First-principles data

rev-vdW-DF2 run on 1T-HfS2 finished: volume = 21.9 Å³ per atom
r²SCAN+D3(BJ) run on Sb2Te3 (R-3m), biaxially strained by +2% in the (0001) plane finished: volume = 33.3 Å³ per atom [measured: unstrained Sb2Te3 (R-3m): volume 31.97 Å³/atom (302 K, diffraction)]